DFT (PBEsol) run on ordered Si0.5Ge0.5O2 in Cc, biaxially strained by +1.6% in the (001) plane finished: static permittivity = 4.6
DFT (PBEsol) run on ordered Mg0.4Zn0.6O in R3m (remark: doubtful) finished: static permittivity = 8.2
r2SCAN meta-GGA run on Mg4TaNbN6 in Cm, at 5 gigapascals finished: static permittivity = 30.9
PBEsol+D3(BJ) run on Na2CdCl4 in Cmmm finished: static permittivity = 5.5
r2SCAN meta-GGA run on Sr4Bi2O in I4mm finished: static permittivity = 20.0
r2SCAN meta-GGA run on CsRbAl2S4 in C2 finished: static permittivity = 7.7
DFT-LDA run on delafossite CuAlO2 in R-3m, +3% biaxial strain in the (10-10) plane, other dimensions held finished: static permittivity = 9.9; vs measured: unstrained CuAlO2 (R-3m): static permittivity 9.3 (single crystal, in the basal plane, infrared reflectance and fringe fit)
r2SCAN meta-GGA run on Y3ScO6 in R-3, +1% uniaxial strain parallel to [11-20] finished: static permittivity = 13.3
r2SCAN meta-GGA run on Rb2CaCd2Te4 in C2/m finished: static permittivity = 10.9
DFT (PBEsol) run on KNa2SbSeS3 in Cm finished: static permittivity = 10.4
r2SCAN meta-GGA run on Sr5SSe4 in I4/mmm finished: static permittivity = 10.7
r2SCAN meta-GGA run on NaCaCdInBr6 in R3 finished: static permittivity = 11.3
DFT (PBEsol) run on Li3NbS3Te in R3m, biaxially strained by -2% in the (0001) plane finished: static permittivity = 4.6
r2SCAN+D3(BJ)-ATM run on Sr4SbCl5 in Immm finished: static permittivity = 8.3
r2SCAN meta-GGA run on silicon dioxide in P1 finished: static permittivity = 3.3; vs measured: SiO2 (amorphous, vitreous silica): static permittivity 4
r2SCAN+D3(BJ)-ATM run on ordered AgCl0.75Br0.25 in Pm-3m finished: static permittivity = 11.2
DFT (PBEsol) run on RbBaAs in F-43m (remark: doubtful) finished: static permittivity = 10.8
DFT (PBEsol) run on RbAuSeO2 in C2/c finished: static permittivity = 7.4
DFT (PBEsol) run on ordered Sr0.5Ca0.5O in I41/amd, -3% uniaxial strain parallel to [110] finished: static permittivity = 21.4
DFT (PBEsol) run on thortveitite-type indium disilicate, ε = -2.4% along [010], all other strain components zero finished: static permittivity = 9.6
DFT (PBEsol) run on ordered Mg0.25Zn0.75Te in Amm2 (remark: doubtful) finished: static permittivity = 10.7
r2SCAN meta-GGA run on CsZnBiBr6 in P312 finished: static permittivity = 10.8
DFT (PBEsol) run on K3AgZn2Se4 in Cm finished: static permittivity = 11.7
DFT (PBEsol) run on Ba3Hf2TiO9 in P-3m1 finished: static permittivity = 69.4